When BaEu2NiO5 (Immm) is calculated with r2SCAN, the atomic volume is 14.1 Å^3/atom. As measured, BaEu2NiO5 (Immm) has a volume of 14.24 Å³/atom (diffraction).
When the neutral Ir_i defect in SrIrIn2Ga2 (Pmma, No. 51) (24-atom cell, chemical potentials of the pure elements) is calculated with SOGGA (remark: doubtful: it includes the strain energy of another functional's geometry), the formation energy E_f is 0.49 eV.
When the Bi_Se defect (site 1 of 3) in ordered PtSSe0.6Te0.4 (P3m1, No. 156) (on 1 of 9 sublattice sites) is calculated with optB88-vdW, the near-Fermi-level density of states (DOS, window half-width ≈ 0.4 eV) is 0.323 states/eV per atom.
We ran OFR2 on the Mg_Ti defect in TiV3 (Fm-3m, No. 225) (on 1 of 8 sublattice sites) (remark: doubtful: it includes the strain energy of another functional's geometry) and found that its substitution energy is 1.07 eV.
We ran PBEsol on the Cr_Nb defect in NbS (P3m1, No. 156) (on 1 of 18 sublattice sites) and found that its near-Fermi-level density of states (DOS, window half-width ≈ 0.4 eV) is 0.575 states/eV per atom, its degree of spin polarisation around EF is 0.97 %, its total magnetization of the cell is 2.67 Bohr magnetons and its max. atomic spin moment ms is 2.604 Bohr magnetons.
When the neutral V_Be defect (12-fold site) in Be17Ta2 (R-3m, No. 166) (supercell of 38 atoms) is calculated with HSE06, the near-Fermi-level density of states (DOS, window half-width ≈ 0.4 eV) is 0.157 states/eV per atom.
We ran r2SCAN on AgSbS2 (100) (P2/c, No. 13) (t_film = 9.8 Å) and found that its γ_surf is 0.17 J/m^2.
When the neutral Se_Te defect (site 1 of 4) in Cd6SSeTe4 (P3m1, No. 156) (36-atom cell, chemical potentials of the pure elements) is calculated with HSE06 (remark: doubtful: it includes the strain energy of another functional's geometry), the formation energy E_f is -0.38 eV.
We ran HSE06 on Ca3MoO6 (R-3) and found that its atomic volume is 13.8 Å^3/atom.
When the Zn_Fe defect in Na3FeF6 (P21/c, No. 14) (on 1 of 4 sublattice sites) is calculated with r2SCAN, the a is 5.438 Å, the lattice parameter b is 5.721 Å, the c-axis lattice parameter is 9.615 Å, the average distance from the impurity site to the 6 nearest atoms is 2.000 Å and the lattice volume change on a per-atom basis is 0.006 %.
When a neutral As-on-Ta antisite in TaNb5AsP5 (P1) (48-atom cell) is calculated with r2SCAN, the average outward relaxation of the first-neighbor shell around the defect is 0.066 Å and the displacement d_max of the most displaced host atom is 0.110 Å.
When the (100) surface of Zr2N2O (I4/mmm) (8.0 Å film) is calculated with PBEsol, the conduction band minimum below the vacuum level is 2.59 eV.
We ran AM05 on Ca substituting for Sr in Sr3Rh2Zn (R-3c) (1 in 12) and found that its near-Fermi-level density of states (DOS, window half-width ≈ 0.4 eV) is 0.458 states/eV per atom.
When InSnBr3 (10-10) (R-3, No. 148) (t_film = 8.9 Å) is calculated with PBEsol, the conduction band minimum below the vacuum level is 3.22 eV.
We ran PBEsol on Mg3Ta2TiOs6 (Cmmm, No. 65) and found that its calculated energy band gap is 0.00 eV.
We ran GAM on CaCoS2 (Pmmn, No. 59) and found that its near-Fermi-level density of states (DOS, window half-width ≈ 0.4 eV) is 0.586 states/eV per atom.